Cs2CeI6 (space group Fm-3m) / r2SCAN / formation energy from the elements: -1.60 eV per atom
Ti5Ge2C3 (space group R-3m) / PBE / formation energy from the elements: -0.84 eV per atom
LiAcTl2 (space group Fm-3m) / HSE06 / theoretical E_gap: 0.00 eV
WReCo3Ni3 (space group P-6m2) / r2SCAN / crystallographic density D_x: 13.04 g cm⁻³ / decomposition energy (negative if stable): 132 meV atom⁻¹ / crystal binding energy relative to isolated atoms: 5.37 eV per atom / DOS at E_F: 1.01 per eV per atom
NaPtAs (space group P6_3/m) / r2SCAN / cell volume per atom: 21.5 Å^3/atom
CsRb2LuCl6 (space group Fm-3m) / r²SCAN0 / formation energy from the elements: -2.39 eV per atom
Mn13Fe4Co3B19 (space group P1) / r2SCAN / highest magnetic moment on any atom: 2.25 μ_B / magnetization: 1.35 T / modulus of the electron spin polarization P(E_F): 38 % / energy of the lowest non-ferromagnetic order relative to the ferromagnetic state: 33 meV per magnetic atom
RbKYNbO5 (space group P4/nmm) / r2SCAN / formation energy from the elements: -2.86 eV per atom
MnFeF5 (space group C2/c) / r²SCAN+U / cell volume per atom: 13.2 Å^3/atom
Cs2AgInBr6 (space group P4/mmm) / HSEsol / net magnetic moment μ: 0.00 μB per atom
B19 Ti2NiCu (space group Pmm2) / r2SCAN (remark: the magnetic order is undecided) / highest magnetic moment on any atom: 0.36 μ_B / magnetization: 0.00 T / modulus of the electron spin polarization P(E_F): 0.0 % / energy of the lowest non-ferromagnetic order relative to the ferromagnetic state: -2 meV per magnetic atom
SmAg2Ge2 (space group I4/mmm) / the free ion's multiplets / effective paramagnetic moment μ_eff of the isolated f-electron ion at room temperature: 1.6 μ_B
PrN (space group P6_3mc) / PBE / cell volume per atom: 21.0 Å^3/atom [experiment: PrN (Fm-3m): volume 17.12 Å³/atom (diffraction)]
Ra2PbMoO6 (space group I4/m) / r2SCAN / formation energy from the elements: -2.38 eV per atom
Ca2YH7 (space group Imm2) / r²SCANh / cell volume per atom: 11.1 Å^3/atom
BaCoSi2O6 (space group C2/c) / r²SCAN+U / formation energy from the elements: -2.84 eV per atom
BiBO3 (space group R3) / HSE06 / theoretical E_gap: 3.75 eV
Li7Fe2O2Cl8 (space group R-3m) / r²SCAN+U+rVV10 / highest magnetic moment on any atom: 3.69 μ_B / magnetization: 0.00 T / modulus of the electron spin polarization P(E_F): 0.0 % / energy of the lowest non-ferromagnetic order relative to the ferromagnetic state: -8 meV per magnetic atom
BiB2O3F3 (space group R3) / HSE06 / cell volume per atom: 11.2 Å^3/atom
CuTaS3 (space group Pnma) / PBE / net magnetic moment μ: 0.00 μB per atom
Ag5Bi3O12 (space group R-3) / r2SCAN / net magnetic moment μ: 0.00 μB per atom
ZrTiN2Cl2 (space group P21/m) / G0W0@r²SCAN / theoretical direct–fundamental quasiparticle gap difference (G₀W₀, electron–hole interaction neglected): 0.00 eV
BaPb2F6 (space group Immm) / PBE0 / cell volume per atom: 18.3 Å^3/atom
CrV2O6 (space group P42nm) / r²SCAN+U / net magnetic moment μ: 0.44 μB per atom
NaCuZnS2 (space group P2_1/m) / HSEsol / theoretical E_g^dir: 1.77 eV / crystallographic density D_x: 4.06 g cm⁻³
Tl3SbS3 (space group R3m) / DD-r²SCANH with spin-orbit coupling / DD-r2SCANH minimum direct gap minus fundamental gap: 0.18 eV
Ta3Mo2CN2 (space group I4/mmm) / PBE / net magnetic moment μ: 0.00 μB per atom
EuNiIr (space group Imma) / r2SCAN / highest magnetic moment on any atom: 6.73 μ_B / magnetization: 1.45 T / modulus of the electron spin polarization P(E_F): 78 %
RbInS2 (space group I4/mcm) / an optimally tuned hybrid (PBE-based) / short-range HFX fraction α_SR (tuned): 30.0 % / spread of the Wannier function used for tuning: 2.15 Å²
Li3Ca4Al2H9 (space group I4mm) / r2SCAN (remark: the crystal is unstable) / decomposition energy per H2 released: -1.57 eV per molecule
POI3 (space group C2) / optB86b-vdW / cell volume per atom: 35.8 Å^3/atom
CsSrBi (space group F-43m) / HSE06 / theoretical E_gap: 0.86 eV